Simulation summary

PBE+U predicts that EuNd2FeGe2 (Pnma) has a formation energy from the elements of -0.50 eV per atom.
EAM (force field) gives B2 MgAg (Pm-3m) (+3% uniaxial strain along [110]) a ΔE vs. the undeformed cell of -0.052 meV/atom and a stress along the uniaxial loading direction (positive for tension) of 0.268 GPa.
r²SCAN predicts that open-framework Si (Si24) (Cmcm) has a calculated minimum direct band gap of 0.779 eV. In the lab, it shows a smallest direct gap of 1.39 eV (powder, optical absorption edge).
SCAN gives rhombohedral EuSrSeTe (R3m) (remark: doubtful: it includes the strain energy of another functional's geometry) a formation energy from the elements of -2.08 eV per atom.
GGA-PBE predicts that a two-dimensional structure of SnSTe has an average DOS within approximately ±0.2 eV of the Fermi level of 0.414 states/eV per atom.
PET-OMat-S (machine-learned potential) gives monoclinic Al6As5Sb (Cm) a Debye temperature derived from elastic moduli of 362.5 K.
GGA-PBE predicts that tetragonal PbHgSeTe (P4/mmm) has an average DOS within approximately ±0.2 eV of the Fermi level of 0.263 states/eV per atom and an average vF of 6.604 10⁵ m/s.
GGA-PBEsol predicts that rock-salt AgCl (Fm-3m) has a static εr of 12.2. Measurements on it find a static permittivity of 12.3 (at 2 MHz).